Calculated properties

rhombohedral Pb4SnSe2Te3 (R3m) | GFN1-xTB (tight binding) | lowest zone-center optical phonon frequency (negative if imaginary) 10.70 cm⁻¹
trigonal BaSr2NiSi2O8 (P-3m1) | HSE06 | volume 13.1 Å3/atom
tetragonal BaIn2O4 (I4_1/amd) | r2SCAN | volume 16.1 Å3/atom; vs observed: BaIn2O4 (P21/c): volume 14.68 Å³/atom (diffraction)
Ta2Li (P21/m), at 15 GPa | LDA | density of states within about 0.2 eV of the Fermi energy 0.773 states/eV per atom
monoclinic Cu3AgIn (Cm) | r2SCAN | crystal density 9.430 g cm⁻³ | nearest-neighbor distance averaged over all atoms 2.592 angstrom | lattice constant a 8.078 angstrom | b 4.084 angstrom | lattice constant c 5.651 angstrom | conventional unit-cell parameter β 128.7 degrees
TaSTe (F-43m) | LDA | density of states within about 0.4 eV of the Fermi energy 0.689 states/eV per atom
GaAlN2 (R3m), -1% biaxial strain in the (0001) plane | PBEsol (remark: without LO-TO splitting) | ω_max(Γ) 715 cm⁻¹
monoclinic LuScAu2O6 (P2/m), biaxially strained by +4.5% in the (100) plane | PET-MAD-S 1.6 (machine-learned potential) (remark: without LO-TO splitting) | ω_max(Γ) 732 cm⁻¹
tetragonal TaNbSi2P2 (P4mm) | HSE06 | density of states within about 0.2 eV of the Fermi energy 0.191 states/eV per atom
orthorhombic Na4TlI5 (Immm) | r2SCAN | theoretical band gap 3.47 eV
monoclinic MgY4Se7 (Cm) | evGW0@PBEsol | theoretical direct gap E_g,dir 2.178 eV
rhombohedral Sc4Ir3 (R-3m) | PBEsol | density of states within about 0.2 eV of the Fermi energy 0.578 states/eV per atom | G_H 53.81 GPa | E_Hill 143.0 GPa | elastic modulus C11 212.8 GPa | elastic modulus C12 104.7 GPa | elastic modulus C13 107.3 GPa
tetragonal SrAl2Te4 (P4/nbm), biaxially strained by -3% in the (110) plane | r2SCAN | static relative permittivity 10.2
Sc3RuAg2 (P4/mmm) | PBEsol | formation energy from the elements -0.43 eV/atom
hexagonal Ti4PN2S (P-6m2) | MACE-MPA-0 (machine-learned potential) | elastic modulus C44 148.3 GPa | ν (Hill average) 0.247 | speed of sound (longitudinal, polycrystalline) 8.509 km s⁻¹ | transverse acoustic velocity v_T in polycrystalline form 4.933 km s⁻¹ | Θ_D (elastic) 709.0 K
tetragonal NaLiGa2Te4 (I-4) | LDA | directional harmonic mean hole mass ⟨1/m_h*⟩⁻¹ 0.376 m_0
rhombohedral ordered ZnS0.2Se0.8 (R3m), biaxially strained by -1.2% in the (11-20) plane | r2SCAN | volume 21.8 Å3/atom
monoclinic Y2CrN (C2/m) | AM05 | density of states within about 0.4 eV of the Fermi energy 0.868 states/eV per atom | near-E_F spin polarization -8.64 % | highest spin moment of any atom 4.041 μB
hexagonal Ca4Nb2S9 (P6_3/m) | MACE-MPA-0 (machine-learned potential) | formation energy from the elements -1.44 eV/atom
orthorhombic V3Nb3Pt2 (Pmm2), using the Ta3Nb3Pt2 cell parameters | r2SCAN | magnetic moment 0.51 μB/atom
Sr3Bi2Se4Te2 (R-3m) | HSE06+D3(BJ) | bulk modulus B_0 46 GPa
orthorhombic ordered Mg0.5Zn0.5O (Pmmn) | r2SCAN | lattice constant a 3.003 angstrom | b 4.232 angstrom | lattice constant c 5.988 angstrom | crystal density 5.310 g cm⁻³ | nearest-neighbor distance averaged over all atoms 2.100 angstrom | shortest bond length from Zn to its first coordination sphere 2.116 angstrom
MgAgZn2Se4 (I-42m) | r²SCAN+SOC (remark: doubtful: the average over energy may be far from the value at the Fermi level itself, and can even change the other way) | density of states within about 0.2 eV of the Fermi energy 0.576 states/eV per atom
Mg5ZnS2Te4 (P3m1), +2.4% biaxial strain in the (0001) plane | PBEsol | strain energy per atom 7.633 meV/atom | mean in-plane stress σ_∥ (positive = tensile) 1.735 GPa